DFT results

Task: estimate the GGA-PBEsol result for trigonal Pb₃ZnS₂Se₂ in P3m1 (remark: without LO-TO splitting).
Answer: highest phonon wavenumber at q = 0 (without LO–TO splitting) 269 cm-1

Task: estimate the MN12-SX result for trigonal BaFePtO₆ in P3̄1c (spins alternating (0001) planes).
Answer: calculated bandgap energy 0.00 eV

Task: estimate the HSE06 hybrid DFT result for orthorhombic Cu₃AsSeS₃ in Amm2 (remark: doubtful).
Answer: calculated bandgap energy 0.48 eV

Task: estimate the PET-MAD-S 1.6 (machine-learned potential) result for monoclinic Pd₂CoSn₄ in C2/m (-1.5% biaxial strain in the (001) plane).
Answer: energy relative to the unstrained structure 3.503 meV/atom and average of the two in-plane principal stresses (tension taken as positive) -1.957 GPa

Task: estimate the GGA-PBEsol result for hexagonal CsAcTe₂ in P6₃/mmc.
Answer: lowest zone-center optical phonon frequency (negative if imaginary) 23.47 cm-1

Task: estimate the GGA-PBEsol result for monoclinic CaPdGe in P2₁/c (on the lattice of CaPdSi).
Answer: DOS within ~0.4 eV of EF 0.409 states/eV per atom, polycrystalline shear modulus in the Voigt-Reuss-Hill approximation 32.46 GPa, VRH Young's modulus 86.45 GPa, νH 0.332, longitudinal sound velocity vl (polycrystalline) 4.496 km/s and transverse elastic wave velocity in the polycrystal 2.257 km/s

Q: What does PET-MAD-S 1.6+D3(BJ) (machine-learned potential) give for hexagonal RbKSc₂S₄ in P6̄m2?
A: The K0 is 54 GPa.

Task: estimate the GGA-PBEsol result for orthorhombic Ta₂Nb₃Hg in Cmmm.
Answer: E_f 0.06 eV/atom

Q: What does r2SCAN meta-GGA give for Pb3CdSe4 in P4/mmm (+2% biaxial strain in the (100) plane)?
A: The unit-cell parameter c is 12.33 Å, the crystal density is 7.576 g/cm3, the average nearest-neighbor distance is 2.949 Å, the minimum first-shell distance around Cd is 2.858 Å, the maximum distance from Cd to its first-shell neighbors is 3.056 Å and the strain perpendicular to the (100) plane is -1.467 %.

Q: What does GGA-PBEsol give for tetragonal Ge₂SnSiP₄ in I4̄ (remark: doubtful: it relaxed to a cell whose proportions differ from the given one's by over 8%)?
A: The cell volume per atom is 19.9 A^3/atom.

Task: estimate the HSEsol result for hexagonal ScSH in P6̄m2.
Answer: cell volume per atom 12.0 A^3/atom

Task: estimate the HSE06+D3(BJ) result for triclinic C₁₀H₁₂O₈ in P1̄ (at 4.5 GPa).
Answer: effective mass of electrons 3.67 m₀

Q: What does HSE06 hybrid DFT give for tetragonal MgCu₂TiTe₄ in I4̄?
A: The calculated Eg (direct) is 1.871 eV.

Q: What does HSE06 hybrid DFT give for orthorhombic SrFe₂O₄ in Imma?
A: The cell volume per atom is 12.7 A^3/atom.
In the lab, SrFe2O4 (P21/c) shows a volume of 14.32 Å³/atom (diffraction).

Task: estimate the r2SCAN meta-GGA result for tetragonal Mg₂GeSiP₄ in I4̄.
Answer: direction-averaged hole mass mh (harmonic mean) 0.360 m₀

Task: estimate the CAM-B3LYP result for Ca2MnI6 in P-31m.
Answer: net magnetization 0.56 Bohr magnetons per atom